pyrite-type CdS2 by HSE06 → computed band gap 2.22 eV
SnSc2HgS6 (space group I41/amd) by r2SCAN+rVV10 → net moment 0.00 μB/atom
SnGa3MgP5 (space group P1) by r²SCAN → energy of formation -0.46 eV/atom
LiAc2CuO2Se2 (space group P-4m2) by HSE06 → computed least direct gap 2.92 eV, computed band gap with spin-orbit coupling 2.80 eV
Ga13Cs3As10 (space group R-3) by r2SCAN+rVV10 → mean surface energy of the equilibrium shape 0.67 J/m², share of the equilibrium shape on its main form of face 27 %, flatness of the equilibrium shape 1, elongation of the equilibrium shape 1.08, sphericity of the equilibrium shape 0.95, formation energy of a 5 nm particle -0.304 eV per atom
Al2TeS4 (space group I4/m) by r²SCAN → bulk modulus 23 GPa
Zn2Pt2NiSr5 (021) surface (space group Cmcm), ISPIN = 1 by r²SCAN → surface energy 0.54 J/m2
GaZnPS (space group R3m) by r²SCAN → volume 20.0 Å³/atom
AlBiS3 (space group Cm) by r2SCAN+rVV10 → computed excess of a free layer's least direct gap over its band gap 0.18 eV, depth of a free layer's highest filled level below the vacuum's 6.18 eV, step in the vacuum level across a free layer 0.63 eV, computed excess of a free layer's band gap over the crystal's 0.20 eV, net moment of a free layer 0 μB per nm²
Ga3ZnHgAs3Se2 (space group Pmn21) by r2SCAN+rVV10 → binding energy of a hydrogen-like donor 3.8 meV, orbital radius of a hydrogen-like donor 135.4 Å, static permittivity that screens a point charge 14.1
PbSrCs2F6 (space group Cmcm), ISPIN = 1 by HSE06 → computed band gap 4.74 eV
SnSiF6 (space group R-3) by r2SCAN+rVV10 → energy of formation -3.05 eV/atom
NaSi2N3 (space group Imm2) by r2SCAN+rVV10 → volume 10.6 Å³/atom; vs experimental value: NaSi2N3 (Cmc21): volume = 10.59 Å³/atom (293 K, diffraction)
calcite-type indium(III) borate (10-14) surface (space group R-3c), against: InP by band alignment (HSE06, as a correction to r2SCAN+rVV10) → barrier for electrons from InP by HSE06 at the most stable face 0.49 eV, barrier for holes from InP by HSE06 at the most stable face 2.88 eV, limiting barrier from InP by HSE06 0.49 eV
Ca2SnSe3 (space group C2/m) by r²SCAN → energy of formation -1.65 eV/atom
Sn3SiO12P2 (space group P1) by HSE06 → computed least direct gap 5.27 eV, computed band gap with spin-orbit coupling 5.11 eV
CsMoTcO7 (space group Pnnm) by r2SCAN+U+rVV10 → density 4.71 g/cm³, energy above competing phases 29 meV/atom
Ca2Au3Sb (space group Pmm2) by r²SCAN → mean energy of a set of vacancies 0.79 eV
ordered Cd0.25Zn0.75Te (space group I-42m) by HSE06 → computed band gap 1.99 eV
Zn2CdMgS4 (space group I-4) by HSE06 → computed band gap 3.22 eV
Ca5Mn2O8 (space group Immm), (001) surface by r2SCAN+U → surface energy 0.82 J/m2
TmTi31C32 (space group C2/m), compare: mixture by LDA against the same mixture relaxed again → energy in LDA above the mixture of its competing phases 24 meV per atom
CuY4Na3Se2S6 (space group Cm) by r²SCAN → volume 23.1 Å³/atom
IrPt2RbSe6 (space group P-31m) by r2SCAN+rVV10 → mean surface energy of the equilibrium shape 0.46 J/m², share of the equilibrium shape on its main form of face 49 %, flatness of the equilibrium shape 2.87, elongation of the equilibrium shape 1, sphericity of the equilibrium shape 0.78, formation energy of a 5 nm particle -0.464 eV per atom